Within AM05, TiWAl6 (C2/m) is found to have a density of states within about 0.4 eV of the Fermi level of 0.308 states/eV per atom. Within HSE06@PBE, a (001)-oriented surface of high-temperature clinoenstatite (MgSiO3) (9.9 Å thick film) is found to have an ionization potential of 7.5 eV. Within SevenNet-l3i5 (machine-learned potential), the Sb_Se defect (site 1 of 3) in ordered MgS0.25Se0.75 (R3m) (1 in every 12 substituted) is found to have a substitution energy of 2.4 eV. Within GW (G₀W₀@PBE), ordered Al0.5Ga0.5Cl3 (C2) is found to have a theoretical band gap of 6.2 eV. Within WC, the Ni_Cu defect in Li2CuSn (F-43m) (25% Ni-doped) (remark: doubtful) is found to have a density of states within about 0.4 eV of the Fermi level of 0.344 states/eV per atom. The (010) surface of AlBN2 (Cm) (4.1 Å film) was studied in PBEsol, where its electron affinity equals 3.6 eV. Within SevenNet-l3i5 (machine-learned potential), the Va_Na⁰ defect in Na2Sb4O11 (R-3c) (34-atom cell, μ_i = μ_i(pure element)) is found to have a formation energy of 4.5 eV. As measured, SiO2 (amorphous) has a mean surface energy of 0.26 J/m² (296 K, total surface energy (enthalpy), heat of solution). The (110) surface of stishovite (SiO2) (P42/mnm) (8.9 Å film) was studied in LDA (remark: doubtful: it includes the strain energy of another functional's geometry), where its surface energy equals 1.7 J/m2. Within PBE+U, the YVO4(100) surface (I41/amd) (7.1 Å thick film) is found to have an electron affinity of 4.0 eV. Within PBEsol, the Ba2AlAs(010) surface (Amm2) (12.7 Å thick film) is found to have a work function of 2.9 eV. The Va_Sn⁰ defect in Sn2GeSiO8 (P2/m) (48-atom cell, μ_i = μ_i(pure element)) was studied in MACE-MPA-0 (machine-learned potential), where its formation energy equals 9.1 eV. Within PBEsol, InAlAsSb (P3m1) is found to have a density of states within about 0.4 eV of the Fermi level of 0.084 states/eV per atom. Rb2SnBr2Cl4 (I4/mmm) was studied in PBEsol, where its theoretical band gap equals 1.8 eV. the GeSnSTe(11-20) surface (R3m) (8.3 Å thick film) was studied in SCAN, where its theoretical smallest direct gap equals 1.152 eV. Experiment gives GaAs (F-43m) an electron affinity of 4.07 eV (300 K). Within PBEsol, the (11-20) surface of wurtzite GaAs (P63mc) (6.0 Å film) is found to have an electron affinity of 4.5 eV. The (11-20) surface of InGaNAs (P3m1) (7.4 Å film) was studied in PBE+D3, where its ionization potential equals 4.7 eV. A two-dimensional structure of CdSn3O4 (Amm2) (2-layer stack) was studied in PBE+D3(BJ), where its mean distance to the nearest neighbour equals 2.197 Å, its height between the outermost atoms equals 6.996 Å and its mean spacing of the layers equals 4.629 Å. Within BLYP, a neutral O vacancy in LiAlO2 (P41212) (32-atom cell) is found to have a theoretical widest gap near the Fermi level of 3.781 eV and a theoretical gap between filled and empty levels of 3.781 eV. Experimentally, BN (hexagonal (layered), P63/mmc) has a smallest direct gap of 6.42 eV (film, 300 K, photocurrent excitation spectroscopy). A two-dimensional structure of BN (P-6m2) (layer number N = 1) was studied in rVV10, where its theoretical smallest direct gap equals 4.720 eV. The H_i⁰ defect in ordered Ga0.5Sc0.5N (P-4m2) (32-atom cell, μ_i = μ_i(pure element)) was studied in SevenNet-0 (machine-learned potential), where its formation energy equals 0.1 eV. HfSnGeSiO8 (Imm2) was studied in r2SCAN+D3(BJ)-ATM, where its bulk modulus equals 233 GPa. Within MACE-MPA-0 (machine-learned potential), CaAg4Bi2 (R-3m) (remark: without LO-TO splitting) is found to have a highest zone-center phonon of 136 cm-1. Within PBE, ordered Si0.5Ge0.25Sn0.25 (P3m1) is found to have a volume of 25 Å³/atom. Within PET-OMat-S (machine-learned potential), the (001) surface of IrPd2NiGe2 (P-4m2) (19.3 Å film) is found to have a surface energy of 1.1 J/m2.